Ruddlesden-Popper SnSr2O4 [I4/mmm], biaxially strained by -1% in the (001) plane by GLLB-SC => harmonic average of the effective mass of holes over crystal directions 1.855 m_0
AgSn2 [Fm-3m] by PBEsol => density ρ 7.698 g/cm^3, average distance from each atom to its closest neighbor 2.892 angstrom, lattice constant a 6.679 angstrom, Ag-site bond length averaged over the 8 nearest neighbours 2.892 angstrom
C2Si [P3m1] by PBEsol (remark: without LO-TO splitting) => maximum zone-center phonon frequency (no LO-TO splitting) 1118 cm⁻¹
TaP [P-6m2] by MACE-MPA-0 (machine-learned potential) => volume 15.4 Å³ per atom
Ni2PdCo3 [P3m1] by PBE => near-Fermi-level density of states (DOS, window half-width ≈ 0.2 eV) 1.127 states/eV per atom, spin polarization near the Fermi level -70.69 %, highest spin moment of any atom 1.817 μB
HfFe2PbO6 [R3] by PBE => computed direct band gap 1.053 eV
FeMnP2Se6, atomically thin sheet by PBEsol => conduction band minimum below the vacuum level 4.52 eV
SrHfMn2Ga10 [Pmmm] by LDA => near-Fermi-level density of states (DOS, window half-width ≈ 0.4 eV) 0.607 states/eV per atom
Cr2AsBr [P3m1], under 4 GPa by r2SCAN => total density of states (TDOS) at EF 0.431 states/eV per atom, average electron speed at the Fermi level 3.456 10⁵ m/s, spin polarization near the Fermi level 6.92 %, highest spin moment of any atom 3.049 μB
MgZn2PSb [P4mm] by LDA => computed band gap 0.00 eV
Rb6ClBr5 [C2/m] by LDA => computed direct band gap 3.747 eV
PdTh2 [I4/mcm], using the Th2Cu cell parameters by r2SCAN => average distance from each atom to its closest neighbor 3.016 angstrom, Pd-site bond length averaged over the 10 nearest neighbours 3.048 angstrom
AuBSe2 [P3m1], biaxially strained by -1.5% in the (0001) plane by PBE+D3(BJ) => volume 18.5 Å³ per atom
V2PAsS6 [Cm] by r2SCAN => near-Fermi-level density of states (DOS, window half-width ≈ 0.2 eV) 0.480 states/eV per atom, spin polarization near the Fermi level 99.83 %, highest spin moment of any atom 1.896 μB
Ga2PAs [Pm], biaxially strained by +2.4% in the (010) plane by LDA => computed direct band gap 0.594 eV [experiment: GaP0.5As0.5 (alloy, F-43m): smallest direct gap = 2.04 eV (polycrystal, 1e+17 carriers per cm³, 300 K, electroreflectance)]
MoWO6, atomically thin sheet, -2.4% in-plane biaxial strain by PBE (remark: doubtful) => shortest W–neighbor distance in the first coordination shell 1.692 angstrom
Bi3Sb [Pm] by PBEsol => lattice constant a 4.644 angstrom, b lattice parameter 4.481 angstrom, length of lattice vector c 6.453 angstrom, density ρ 9.272 g/cm^3, average distance from each atom to its closest neighbor 3.023 angstrom, conventional unit cell angle β 93.05 deg
CaKCO3F [P-6m2] by PBEsol => computed direct band gap 4.368 eV
Al3InSe6 [Cm] by r2SCAN => E_f -0.86 eV/atom
Ga2Al2Pd7 [P-6m2], using the Ni7Al2Ga2 cell parameters by PBE => average distance from each atom to its closest neighbor 2.398 angstrom, avg. 1NN shell distance (Pd site) 2.574 angstrom
K2NiSe2O6 [R-3m] by r2SCAN => computed gap between occupied and unoccupied bands at the sampled k-points (may overestimate the band gap, reported as 0 below 0.1 eV) 2.99 eV
InGaPSb [P3m1], -1.2% biaxial strain in the (0001) plane by LDA => lowest q = 0 optical phonon frequency ν_opt (minus sign if imaginary) 41.67 cm⁻¹
CuNiPtMo9 [P4mm] by PBEsol => near-Fermi-level density of states (DOS, window half-width ≈ 0.4 eV) 0.762 states/eV per atom
InGa5N6 [P3m1] by r2SCAN => harmonic average of the effective mass of holes over crystal directions 0.602 m_0
InBAlAs3 [Cm] by PET-OMat-S (machine-learned potential) (remark: without LO-TO splitting) => maximum zone-center phonon frequency (no LO-TO splitting) 580 cm⁻¹
Bi2Au [Fm-3m] by PBE => density ρ 11.51 g/cm^3, average distance from each atom to its closest neighbor 3.066 angstrom, lattice constant a 7.080 angstrom, Bi-site bond length averaged over the 4 nearest neighbours 3.066 angstrom
Ru6NbTa5 [C2/m], under 4 GPa by PBEsol => volume 15.3 Å³ per atom
TiSSe [P3m1] by LDA => E_f -1.35 eV/atom
PbZnO2 [P4/nmm], +1% biaxial strain in the (001) plane by PBEsol => volume 17.8 Å³ per atom
SiO2 [P3121] by rigid-ion Morse (force field) => lowest q = 0 optical phonon frequency ν_opt (minus sign if imaginary) 166.2 cm⁻¹
zinc-blende BP [F-43m] by PBEsol => volume 11.5 Å³ per atom [experiment: volume = 11.77 Å³/atom (diffraction)]
Ge-I by PBE => G_Hill 43.67 GPa, Young's modulus E in the Hill approximation 105.0 GPa, elastic constant C11 103.0 GPa, elastic constant C12 36.70 GPa, elastic constant C44 52.50 GPa, Poisson's ratio (Voigt–Reuss–Hill average) 0.202 [experiment: shear modulus = 52 GPa (300 K, sqrt(C44(C11-C12)/2) from single-crystal constants), Young's modulus = 129 GPa, C11 = 128.35 GPa (single crystal, 298 K), C12 = 48.3 GPa (single crystal, 300 K), C44 = 66.799 GPa (diamond, single crystal, 298 K), Poisson's ratio = 0.27 (diamond, 300 K)]